{"compound": "Al2O3", "space_group": "P2_1/c, #14", "system": "P atom occupying an O lattice site (site 1 of 3), 4.17% P", "method": "HSE06", "calculated largest gap near E_F [eV]": 1.705, "calculated highest occupied to lowest unoccupied eigenvalue gap [eV]": 1.369, "total magnetic moment per cell [μB]": 1, "largest atomic spin magnetic moment [μB]": 0.336, "measured": "undoped Al2O3 (sapphire, R-3c): band gap = 9.0 eV (300 K)"}
{"compound": "CoAuF6", "system": "Rh atom occupying a Co lattice site in a sheet, 1 in 4", "method": "PBEsol", "calculated largest gap near E_F [eV]": 0.230, "calculated highest occupied to lowest unoccupied eigenvalue gap [eV]": 0.230}
{"compound": "GaB4P5", "space_group": "Imm2, #44", "system": "Al atom occupying a B lattice site (site 1 of 2), 1 in 12", "method": "DSH", "calculated largest gap near E_F [eV]": 1.216, "calculated highest occupied to lowest unoccupied eigenvalue gap [eV]": 1.216}
{"compound": "ordered AlP0.75As0.25", "space_group": "Pmm2, #25", "system": "neutral vacant Al site (next to 4 P), 32-atom cell", "method": "rVV10", "remark": "doubtful: the moment doesn't fit the electron count, so bands are partly filled on this k-mesh", "calculated largest gap near E_F [eV]": 0.918, "calculated highest occupied to lowest unoccupied eigenvalue gap [eV]": 0.000}
{"compound": "TiCdO3", "space_group": "Pmc2_1, #26", "system": "In atom occupying a Ti lattice site, 1 in 8", "method": "AK13", "calculated largest gap near E_F [eV]": 2.798, "calculated highest occupied to lowest unoccupied eigenvalue gap [eV]": 0.000, "measured": "undoped TiCdO3 (phase not stated): band gap = 2.8 eV"}
{"compound": "KTlCl2", "space_group": "R-3m", "system": "neutral H interstitial, 28-atom cell", "method": "mBJ", "calculated largest gap near E_F [eV]": 3.746, "calculated highest occupied to lowest unoccupied eigenvalue gap [eV]": 3.746}
{"compound": "HfGeO4", "space_group": "I4_1/a, #88", "system": "Li atom occupying a Ge lattice site, 1 in 8", "method": "HSE06", "calculated largest gap near E_F [eV]": 4.137, "calculated highest occupied to lowest unoccupied eigenvalue gap [eV]": 0.352, "total magnetic moment per cell [μB]": 3, "largest atomic spin magnetic moment [μB]": 0.573}
{"compound": "monazite-type VLaO4", "system": "As atom occupying a vanadium lattice site, 1 in 4", "method": "PBEsol", "calculated largest gap near E_F [eV]": 3.574, "calculated highest occupied to lowest unoccupied eigenvalue gap [eV]": 3.574, "measured": "undoped VLaO4 (monoclinic monazite, P21/c): band gap = 3.5 eV (powder)"}
{"compound": "Zn2MgSe2Te", "space_group": "Imm2, #44", "system": "Au atom occupying a Mg lattice site, 1 in 5", "method": "DD-RSH-CAM", "calculated largest gap near E_F [eV]": 1.091, "calculated highest occupied to lowest unoccupied eigenvalue gap [eV]": 0.969, "total magnetic moment per cell [μB]": 1, "largest atomic spin magnetic moment [μB]": 0.213}
{"compound": "Zn6MgSe5Te2", "space_group": "R3m, #160", "system": "neutral vacant Se site (site 4 of 5), 42-atom cell", "method": "B1WC", "calculated largest gap near E_F [eV]": 1.382, "calculated highest occupied to lowest unoccupied eigenvalue gap [eV]": 1.382}
{"compound": "Y2CaSe4", "space_group": "P2/m, #10", "system": "Sb atom occupying a Se lattice site (4-fold site), 1 in 16", "method": "r²SCAN", "calculated largest gap near E_F [eV]": 0.249, "calculated highest occupied to lowest unoccupied eigenvalue gap [eV]": 0.249}
{"compound": "chalcopyrite CdGeP2", "space_group": "I-42d", "system": "Pt substituting for Ge, 1 in 8", "method": "r²SCAN", "calculated largest gap near E_F [eV]": 0.472, "calculated highest occupied to lowest unoccupied eigenvalue gap [eV]": 0.000, "measured": "undoped CdGeP2 (I-42d): band gap = 1.7 eV (single crystal, absorption edge and electroreflectance)"}